Simulation summary

At the vdW-DF3-opt2 level, CoP3 (space group Im-3) shows a length of lattice vector a of 7.701 Å. As measured, it has a = 7.711 Å (diffraction). According to r2SCANh, In<sub>3</sub>Ru (space group P4<sub>2</sub>/mnm) has a length of lattice vector a of 7.002 Å and a unit-cell edge length c of 7.270 Å. Experiment gives In3Ru (P42/mnm) a = 6.995, c = 7.236 Å (powder X-ray diffraction). At the rev-vdW-DF2 level, bixbyite In<sub>2</sub>O<sub>3</sub> shows a length of lattice vector a of 10.222 Å. When it is measured, a = 10.1 Å (cubic, 300 K). According to LAK, spodumene (AlLiSi<sub>2</sub>O<sub>6</sub>) has a length of lattice vector a of 9.505 Å, a unit cell dimension b of 8.413 Å, a unit-cell edge length c of 5.229 Å and an interaxial angle β of 110.43 °. As measured, it has a = 5.22, b = 8.395, c = 9.099 Å (monoclinic pyroxene (alpha-spodumene), single crystal, 294 K, I2/a setting, single-crystal X-ray diffraction, on the paper's own axes). At the BLYP level, orthorhombic FeHoO<sub>3</sub> shows a length of lattice vector a of 5.856 Å, a unit cell dimension b of 7.529 Å and a unit-cell edge length c of 5.291 Å. In experiments on it, a = 5.591, b = 7.602, c = 5.278 Å (diffraction, on the paper's own axes). According to PBE0, CsCl-type CsI (space group Pm-3m) has a length of lattice vector a of 4.642 Å. Experimentally, it has a = 4.57 Å (CsCl type, 298 K). According to BEEF-vdW, SnF<sub>4</sub> (space group I4/mmm) has a length of lattice vector a of 4.175 Å and a unit-cell edge length c of 8.534 Å. As measured, it has a = 4.048, c = 7.93 Å (SnF4 type). According to r2SCANh, ferroelectric LiTaO3 (space group R3c) has a length of lattice vector a of 5.124 Å and a unit-cell edge length c of 13.772 Å. Experimentally, it has a = 5.154, c = 13.784 Å (rhombohedral R3c).